First-principles data

compound & space group & system & method & remark & result & observed \\
\hline
(11$\bar{2}$0) AgLaF$_{4}$ surface & R$\bar{3}$m & 6.2 Å thick film & HSE06@PBE & - & calculated minimum direct band gap 4.787 eV & - \\
GaAlTa$_{3}$Sc$_{3}$N$_{2}$ & Amm2 & - & RPBE & doubtful: it includes the strain energy of another functional's geometry & formation energy from the elements -0.77 eV per atom & - \\
(0 0 1) HfNb$_{2}$O$_{6}$ surface & P4$_{2}$/mnm & 4.5 Å thick film & HSE & - & ionization potential (IP) 5.56 eV & - \\
(1 1 0) NiPdCoMn surface & Pmm2 & 8.5 Å thick film & GGA-PBE & doubtful: it includes the strain energy of another functional's geometry & γ$_{surf}$ 1.61 J m-2 & - \\
Cr$_{2}$NiMgO$_{8}$ & C2/m & - & PBE+U & - & magnetic moment 0.17 Bohr magnetons per atom & - \\
ZnSnS$_{2}$ & R3m & 2D slab, 2-layer slab & LDA & doubtful & electron affinity (EA) 4.62 eV & - \\
MnPSe$_{3}$ & - & 2D slab & GGA-PBE & - & work function φ 4.64 eV & - \\
NbS$_{2}$I$_{2}$ & - & Te replacing I in a sheet, 25% Te-doped & MS2 & - & ionization potential (IP) 5.57 eV & - \\
As$_{2}$S$_{3}$ & P2$_{1}$/c & 2D slab, 2-layer slab & MACE-MPA-0+D3(BJ) (machine-learned potential) & - & cleavage energy E$_{cl}$ 0.34 J m-2 & - \\
AlSe & C2/m & 2D slab, 3-layer slab & HSE06@PBE & - & calculated VBM–CBM gap 2.07 eV & - \\
3C-SiC & F-43m & - & LDA & - & volume 10.2 Å³ per atom & volume 10.35 Å³/atom (diffraction) \\
Au$_{2}$Li & P$\bar{3}$m1 & neutral Au monovacancy, +1.2% biaxial strain in the (0001) plane (cubic {111}), 27-atom supercell & GGA-PBEsol & doubtful & average DOS within approximately ±0.4 eV of the Fermi level 0.234 states/eV per atom & - \\
(11$\bar{2}$0) VHfN$_{2}$ surface & P$\bar{6}$m2 & 3.6 Å thick film & LDA & - & average DOS within approximately ±0.2 eV of the Fermi level 0.596 states/eV per atom; spin polarization around the Fermi energy 28.55 %; maximum site-projected spin moment 1.271 Bohr magnetons & - \\
(0 1 0) ordered WGe$_{0.5}$Si$_{1.5}$ surface & Amm2 & 6.9 Å thick film & GGA-PBE & - & mean nearest-neighbour distance 2.544 Å; vertical distance between the film's topmost and bottommost nuclei 5.192 Å; shortest interatomic contact 2.478 Å & - \\
(1 0 0) V$_{2}$CuO$_{6}$ surface & P$\bar{1}$ & 6.9 Å thick film & GGA-PBEsol & - & electron affinity (EA) 6.26 eV & - \\
MnCa$_{6}$N$_{5}$ & P6$_{3}$/mcm & neutral N self-interstitial, 24-atom cell, chemical potentials of the pure elements & GGA-PBEsol & - & defect formation enthalpy ΔH$_{f}$ -0.48 eV & - \\
(11$\bar{2}$0) ZnHgSeTe surface & P3m1 & 8.6 Å thick film & GGA-PBEsol & - & electron affinity (EA) 4.30 eV & - \\
(0001) Gd$_{2}$O$_{3}$ surface & R$\bar{3}$c & 10.1 Å thick film & GGA-PBEsol & - & ionization potential (IP) 2.85 eV & - \\
rock-salt NbC & Fm-3m & (001) surface, 4.4 Å film & r²SCAN & - & mean nearest-neighbour distance 2.128 Å; vertical distance between the film's topmost and bottommost nuclei 2.233 Å; shortest interatomic contact 2.128 Å & - \\
As2Te3 & C2/m & - & PBEsol+D3 & doubtful: it includes the strain energy of another functional's geometry & formation energy from the elements -0.01 eV per atom & formation enthalpy -9 kcal/mol, or -0.0781 eV/atom (298 K) \\
(1 0 0) PdCs$_{2}$I$_{2}$F$_{4}$ surface & C2/m & 8.8 Å thick film & GGA-PBE & - & ionization potential (IP) 6.17 eV & - \\
(11$\bar{2}$0) AuPt surface & P$\bar{6}$m2 & 12.5 Å thick film & r²SCAN & - & γ$_{surf}$ 1.42 J m-2 & - \\
(1 1 0) AlSb surface & - & 8.8 Å thick film & HSE06@PBE & - & ionization potential (IP) 5.19 eV & ionisation energy 5.22 eV (single crystal, (110) face, 2e+17 carriers per cm³, 300 K, p-type, photoemission threshold) \\
ordered AuZn$_{0.75}$Cd$_{0.25}$ & R$\bar{3}$m & - & GGA-PBE & doubtful: it includes the strain energy of another functional's geometry & mixing energy relative to AuCd and AuZn in the R$\bar{3}$m structure 20.86 meV atom⁻¹ & - \\
Sn$_{2}$CdMgP$_{4}$ & I$\bar{4}$ & Ag replacing Cd, 1 out of 4 & LDA & - & calculated maximum bandgap in the neighbourhood of the Fermi energy 0.750 eV; calculated gap between the highest occupied and lowest unoccupied levels 0.000 eV & - \\
TaZrC$_{2}$ & R$\bar{3}$m & neutral N in an interstitial position, cell size N$_{atoms}$ = 28 & r²SCAN & - & average DOS within approximately ±0.4 eV of the Fermi level 0.252 states/eV per atom & - \\
TaPO & P2$_{1}$/c & - & SevenNet-0 (machine-learned potential) & - & volume 14.5 Å³ per atom & - \\
(0 0 1) MnP-type PtSi surface & - & 11.8 Å thick film & optB86b-vdW & doubtful: it includes the strain energy of another functional's geometry & γ$_{surf}$ 1.74 J m-2 & - \\
Mo$_{2}$W$_{3}$Ta$_{2}$ & Fmm2 & - & GGA-PBE & doubtful: it includes the strain energy of another functional's geometry & formation energy from the elements -0.04 eV per atom & - \\
(1 1 0) Nb$_{2}$SiC surface & P4/mmm & 7.3 Å thick film & PET-OMAD-S (machine-learned potential) & - & γ$_{surf}$ 0.62 J m-2 & - \\
BiNa & - & thin (110)-oriented layer, thickness ≈ 12 Å, indexed as {100} in the underlying cubic cell & GGA-PBEsol & - & work function φ 3.55 eV & - \\
WSSe & P-3m1 & sheet, 1 layer & r2SCAN+D3(BJ) & doubtful & electron affinity (EA) 4.12 eV & - \\